As measured, BaO3Sn (Pm-3m) has a band gap of 2.95 eV (cubic perovskite, single crystal, optical transmission).
Q: What does r2SCAN, corrected for spin-orbit coupling give for cubic BaO3Sn?
A: The calculated bandgap is 1.57 eV.

Task: estimate the r2SCAN+D3 result for CdGe2Na2S6 (Cc).
Answer: calculated bandgap 2.81 eV

In the lab, Cu2GeSe4Zn (phase not stated) shows a band gap of 1.63 eV (direct).
Q: What does HSEsol give for stannite Cu2GeSe4Zn?
A: The calculated bandgap is 0.90 eV.

Experiment gives Ba2YGaTe5 (Cmc21) a band gap of 1.08 eV (powder, diffuse reflectance).
Task: estimate the r2SCAN+rVV10 result for Ba2YGaTe5 (Cmc21).
Answer: calculated bandgap 0.70 eV

Q: What does vdW-DF2 give for Ba4Ru3O10 (Cmce)?
A: The calculated bandgap is 0.21 eV.

Task: estimate the LC-ωPBE result for Bi2CaMg2 (P-3m1) (after r2SCAN+rVV10 structural relaxation).
Answer: calculated bandgap 4.80 eV

Experimentally, Cd3P2 (P42/nmc) has a band gap of 0.53 eV (300 K).
Task: estimate the G0W0@r2SCAN result for alpha-Cd3P2 (geometry optimized with r2SCAN).
Answer: calculated bandgap 0.44 eV

Experiment gives ClKO3 (P21/m) a band gap of 8.0 eV (reflection and photoemission yield spectra).
Q: What does DFT-PBEsol give for monoclinic ClKO3 (P2_1/m)?
A: The calculated bandgap is 5.40 eV.

Experimentally, Ag3CuS2 (I41/amd) has an optical gap of 1.05 eV (jalpaite, I41/amd, optical reflectance).
Task: estimate the revPBE result for Ag3CuS2 (I41/amd).
Answer: calculated bandgap 0.28 eV

Task: estimate the vdW-DF3-opt2 result for F5Mo (C2/m).
Answer: calculated bandgap 0.23 eV

As measured, Cu2Rb2S4Ti (P42/mcm) has a band gap of 2.19 eV (optical absorption).
Q: What does r2SCANh give for Cu2Rb2S4Ti (P4_2/mcm) (geometry optimized with r2SCAN)?
A: The calculated bandgap is 2.50 eV.

Experiment gives Cs2Hg6S7 (P42nm) a band gap of 1.64 eV (direct).
Task: estimate the DFT-HSE06 result for Cs2Hg6S7 (P42nm).
Answer: calculated bandgap 1.43 eV

Experimentally, In2Li2S6Si (Cc) has a band gap of 3.61 eV (powder).
Task: estimate the DFT-HSE06 result for In2Li2S6Si (Cc).
Answer: calculated bandgap 3.30 eV

As measured, GeLi4S4 (Pnma) has a band gap of 4.13 eV (orthorhombic).
Task: estimate the G0W0@r2SCAN result for GeLi4S4 (Pnma) (geometry optimized with r2SCAN).
Answer: calculated bandgap 4.59 eV

Q: What does revPBE+D3 give for Na2O12Se4Zn3 (C2/c)?
A: The calculated bandgap is 3.65 eV.

Experiment gives CuGaS2 (I-42d) a band gap of 2.5 eV (77 K, direct, A transition, E parallel c, wavelength derivative reflectivity).
Q: What does HSE06+D3 give for chalcopyrite CuGaS2?
A: The calculated bandgap is 2.34 eV.

In the lab, SbZn (Pbca) shows a band gap of 0.56 eV.
Task: estimate the HISS result for orthorhombic SbZn (geometry optimized with r2SCAN).
Answer: calculated bandgap 0.79 eV

In experiments on CsCdInTe3 (C2/c), the band gap is 1.78 eV (direct).
Q: What does DFT-HSE06 give for CsCdInTe3 (C2/c) (on the r2SCAN+rVV10 structure)?
A: The calculated bandgap is 2.11 eV.

As measured, SnSe (Pnma) has a band gap of 0.9 eV (orthorhombic GeS type).
Q: What does DFT-HSE06 give for alpha-SnSe (Pnma)?
A: The calculated bandgap is 1.11 eV.

Experimentally, Ag5SbS4 (Cmc21) has a band gap of 1.6 eV (stephanite).
Q: What does B3LYP give for Ag5SbS4 (Cmc21) (remark: it relaxed far from the starting structure)?
A: The calculated bandgap is 2.12 eV.

In experiments on B6Sr (Pm-3m), the band gap is 1.0 eV (cubic hexaboride (CaB6 type), 20 K, ARPES).
Q: What does HSEsol give for B6Sr (Pm-3m)?
A: The calculated bandgap is 0.33 eV.

When H3LiO6Se2 (Pc) is measured, the optical gap is 4.9 eV (single crystal, 298 K, approximate value, optical absorption edge).
Q: What does DFT-HSE06 give for H3LiO6Se2 (Pc)?
A: The calculated bandgap is 6.01 eV.

In experiments on K3NaSe8Sn3 (tetragonal), the band gap is 2.2 eV.
Task: estimate the PBE0 result for K3NaSe8Sn3 (P4/nbm).
Answer: calculated bandgap 3.13 eV

Task: estimate the DFT-HSE06 result for orthorhombic Cd2O4Sn (geometry optimized with r2SCAN).
Answer: calculated bandgap 2.04 eV